Calculated properties

| formula | symmetry | case | method | remark | result | measured |
|---|---|---|---|---|---|---|
| Hf3Mn2Pd | P4/mmm | +1% biaxial strain parallel to (110) | DFT-r2SCAN | - | density of states N(E) averaged over approximately E_F ± 0.2 eV 0.395 states/eV per atom; average of the two in-plane principal stresses (tension taken as positive) 2.744 GPa | - |
| La2Ir4GaSi3 | P-4m2 | - | r2SCAN+SOC | - | density of states N(E) averaged over approximately E_F ± 0.2 eV 0.534 states/eV per atom | - |
| Zr4VB3N2 | R-3m | - | DFT-PBEsol | - | density of states N(E) averaged over approximately E_F ± 0.2 eV 0.280 states/eV per atom | - |
| Nb2PdSe4 | C2/m | - | DFT-r2SCAN | - | density of states N(E) averaged over approximately E_F ± 0.2 eV 0.522 states/eV per atom | - |
| Sc2TiZnN | P4/mmm | -4.5% [001] uniaxial strain | DFT-r2SCAN | - | density of states N(E) averaged over approximately E_F ± 0.2 eV 0.572 states/eV per atom; strain-induced change in total energy 30.09 meV/atom; tension-positive uniaxial stress -13.78 GPa | - |
| Sn2Si2CGe3 | Cmm2 | +4.5% shear, axes [001] and [010] | DFT (LDA) | - | density of states N(E) averaged over approximately E_F ± 0.2 eV 0.187 states/eV per atom | - |
| LiK2F6 | P-62m | - | LAK | doubtful: a missing or small moment may come from starting with too little spin, or none | density of states N(E) averaged over approximately E_F ± 0.2 eV 1.773 states/eV per atom | - |
| Ca2Ni2Cu | Immm | - | rMS-RPBEl | - | density of states N(E) averaged over approximately E_F ± 0.2 eV 0.477 states/eV per atom | - |
| V2TiSi2C5 | P3m1 | on the lattice of W2TiSi2C5 | MS1 | - | density of states N(E) averaged over approximately E_F ± 0.2 eV 0.240 states/eV per atom; spin polarization near the Fermi level 35.70 %; maximum site-projected spin moment 0.710 μB | - |
| HfCu6Sb | P4/mmm | constrained to the HfNi6Sb lattice | DFT-PBEsol | - | density of states N(E) averaged over approximately E_F ± 0.2 eV 0.415 states/eV per atom | - |
| NbMoIr6 | P-6m2 | +2.4% uniaxial strain along [1-100] | revTPSS | doubtful: the average over energy may be far from the value at the Fermi level itself, and can even change the other way | density of states N(E) averaged over approximately E_F ± 0.2 eV 0.493 states/eV per atom | - |
| Ta3HgN | Cmcm | - | SOGGA11 | - | density of states N(E) averaged over approximately E_F ± 0.2 eV 0.430 states/eV per atom | - |
| NiAs-type AlP | - | -2.25% biaxial strain parallel to (11-20) | MN15-L | - | density of states N(E) averaged over approximately E_F ± 0.2 eV 0.067 states/eV per atom | - |
| PtGe3Ni2Si3 | Amm2 | at 16 GPa | BLYP | doubtful | density of states N(E) averaged over approximately E_F ± 0.2 eV 0.357 states/eV per atom | - |
| MnIrO4 | P2/m | - | rVV10 | - | density of states N(E) averaged over approximately E_F ± 0.2 eV 0.477 states/eV per atom; spin polarization near the Fermi level 44.94 %; maximum site-projected spin moment 2.624 μB; total energy with respect to the P21 structure 0.54 meV/atom | - |
| Ta2Zn3Al3 | Pmmm | - | DFT-r2SCAN | - | density of states N(E) averaged over approximately E_F ± 0.2 eV 0.290 states/eV per atom | - |
| Ag3Cu2NiSn2 | R3m | - | rSCAN | - | density of states N(E) averaged over approximately E_F ± 0.2 eV 0.318 states/eV per atom | - |
| Ti3Nb2Ru3 | Cmmm | +3% shear, axes [010] and [100] | DFT-r2SCAN | - | density of states N(E) averaged over approximately E_F ± 0.2 eV 0.704 states/eV per atom; strain-induced change in total energy 2.887 meV/atom; shear stress 2.025 GPa | - |
| La2V2C3 | C2/m | - | WC | - | density of states N(E) averaged over approximately E_F ± 0.2 eV 0.646 states/eV per atom | - |
| HfTiAg | I4mm | - | DFT-r2SCAN | - | density of states N(E) averaged over approximately E_F ± 0.2 eV 0.424 states/eV per atom; average band velocity magnitude at E_F 4.368 10⁵ m/s; G_H 54.71 GPa; Young's modulus E in the Hill approximation 142.8 GPa; elastic stiffness coefficient c11 199.6 GPa; elastic stiffness coefficient c12 63.27 GPa | - |
| Sr2CoWO6 | Fm-3m | - | MS2 | doubtful: the run may have ended in a false, metastable or unconverged electronic or spin state | density of states N(E) averaged over approximately E_F ± 0.2 eV 0.204 states/eV per atom; spin polarization near the Fermi level 100 %; maximum site-projected spin moment 1.029 μB | Sr2CoWO6 (P21/c): ordered moment 2.35 μB (powder, for Co, 4 K, neutron diffraction) |
| TaZrSTe3 | P3m1 | - | r2SCAN+rVV10 | - | density of states N(E) averaged over approximately E_F ± 0.2 eV 0.613 states/eV per atom; G_H 21.94 GPa; Young's modulus E in the Hill approximation 53.72 GPa; elastic stiffness coefficient c11 91.88 GPa; elastic stiffness coefficient c12 20.21 GPa; elastic stiffness coefficient c13 13.74 GPa | - |
| ZrWGe | P4/nmm | - | mBEEF | - | density of states N(E) averaged over approximately E_F ± 0.2 eV 0.619 states/eV per atom | - |
| Sc2MnGa | P4/mmm | - | MS-B86bl | - | density of states N(E) averaged over approximately E_F ± 0.2 eV 0.834 states/eV per atom; average band velocity magnitude at E_F 3.157 10⁵ m/s; spin polarization near the Fermi level -40.30 %; maximum site-projected spin moment 3.619 μB | - |
| VMo3 | Fm-3m | at 5 GPa | revTPSS | - | density of states N(E) averaged over approximately E_F ± 0.2 eV 0.527 states/eV per atom; average band velocity magnitude at E_F 6.559 10⁵ m/s | - |
| B2 CoGa | Pm-3m | at 15 GPa | DFT (LDA) | - | density of states N(E) averaged over approximately E_F ± 0.2 eV 0.645 states/eV per atom; average band velocity magnitude at E_F 2.849 10⁵ m/s | - |
| HfSnPtTe6 | P3m1 | at 3 GPa | HSE06+D3(BJ) | - | density of states N(E) averaged over approximately E_F ± 0.2 eV 0.230 states/eV per atom | - |
| Pt5PdZn4 | P4/mmm | - | DFT (LDA) | - | density of states N(E) averaged over approximately E_F ± 0.2 eV 0.439 states/eV per atom | - |
| V2MoTe6 | C2/m | +0.75% [100] uniaxial strain | r2SCAN+D3(BJ) | - | density of states N(E) averaged over approximately E_F ± 0.2 eV 0.348 states/eV per atom | - |
| TaIrNi2 | P4/mmm | - | BLYP | - | density of states N(E) averaged over approximately E_F ± 0.2 eV 0.409 states/eV per atom; average band velocity magnitude at E_F 2.439 10⁵ m/s | - |
| PdAu | Pm-3m | - | DFT-r2SCAN | - | density of states N(E) averaged over approximately E_F ± 0.2 eV 0.713 states/eV per atom; average band velocity magnitude at E_F 4.605 10⁵ m/s | - |
| Sn4HgSeTe4 | I4mm | - | DFT-HSE06 | - | density of states N(E) averaged over approximately E_F ± 0.2 eV 0.212 states/eV per atom | - |